| Formula | Space group | Case | measured | Method | Remark | Top optical phonon [cm-1] |
|---|---|---|---|---|---|---|
| cubic Fe3Zn | Pm-3m, #221 | - | - | r2SCAN meta-GGA | without LO-TO splitting | 297 |
| tetragonal H2SeSr2 | I4/mmm, #139 | - | - | PET-MAD-S 1.6+D3(BJ) (machine-learned potential) | without LO-TO splitting | 981 |
| orthorhombic Ag2PdPt5 | Immm, #71 | uniaxial [001] strain of -1.6% | - | r2SCAN meta-GGA | without LO-TO splitting | 215 |
| monoclinic CuTe4V2 | C2/m, #12 | - | - | DFT (PBEsol) | without LO-TO splitting | 256 |
| triclinic NiO4W | P-1, #2 | - | NiO4W (wolframite, monoclinic, P2/c): highest zone-centre phonon 891 cm⁻¹ (powder, Raman) | MACE-MPA-0 (machine-learned potential) | not the ground state; without LO-TO splitting | 836 |
| trigonal AlAsGaSb | P3m1, #156 | - | - | PET-MAD-S 1.6 (machine-learned potential) | without LO-TO splitting | 364 |
| scheelite-type O4VY | I41/a, #88 | biaxially strained by -1% in the (100) plane | unstrained O4VY (I41/a): highest zone-centre phonon 828 cm⁻¹ (Raman scattering) | r2SCAN meta-GGA | without LO-TO splitting | 854 |
| monoclinic FeNi10Pt | C2/m, #12 | - | - | DFT (PBEsol) | without LO-TO splitting | 299 |
| CuMoO4-III | P-1, #2 | - | - | DFT (PBEsol) | not the ground state; without LO-TO splitting | 841 |
| tetragonal Al2Ga3N5 | I-4m2, #119 | pressurized to 2 GPa | - | DFT (PBEsol) | without LO-TO splitting | 786 |
| orthorhombic Ag2PdS2 | Cmc21, #36 | - | - | SevenNet-l3i5 (machine-learned potential) | doubtful: it relaxed to a cell whose proportions differ from the given one's by over 8%; without LO-TO splitting | 303 |
| orthorhombic Ta3V2W | Cmmm, #65 | - | - | PET-MAD-S 1.6 (machine-learned potential) | without LO-TO splitting | 236 |
| tetragonal FHg | I4/mmm, #139 | - | - | DFT-LDA | without LO-TO splitting | 334 |
| rhombohedral CaMnO6Si2 | R-3, #148 | - | - | LC-ωPBE | without LO-TO splitting | 1112 |
| rhombohedral HgSSe4Zn4 | R3m, #160 | biaxially strained by -1% in the (10-10) plane | - | DFT (PBEsol) | without LO-TO splitting | 319 |
| cubic AlSb | - | biaxially strained by -0.75% in the (110) plane | unstrained AlSb (F-43m): highest zone-centre phonon 319 cm⁻¹ (infrared reststrahlen reflectivity) | DFT (PBEsol) | without LO-TO splitting | 317 |
| monoclinic HfSe6Ti | Pm, #6 | - | - | rVV10 | without LO-TO splitting | 297 |
| tetragonal AsTa | I41md, #109 | - | highest zone-centre phonon 261 cm⁻¹ (at room temperature, by polarised Raman scattering, on a single crystal) | DFT (PBEsol) | without LO-TO splitting | 260 |
| SnZnSe2 | P63mc | - | - | r2SCAN+rVV10 | without LO-TO splitting | 232 |
| rhombohedral AuCa2N | R-3m, #166 | - | - | DFT (PBEsol) | without LO-TO splitting | 408 |
| orthorhombic Ca2Ni2Zn | Immm, #71 | biaxially strained by +0.8% in the (100) plane | - | r2SCAN meta-GGA | without LO-TO splitting | 218 |
| monoclinic AlCaGaS2Se2 | P21, #4 | - | - | r2SCAN meta-GGA | without LO-TO splitting | 446 |
| tetragonal Ir2SnY | I4/mmm, #139 | - | - | DFT (PBEsol) | without LO-TO splitting | 228 |
| ferroelectric LiTaO3 | R3c | +3% biaxial strain in the (0001) plane | - | DFT (PBEsol) | without LO-TO splitting | 897 |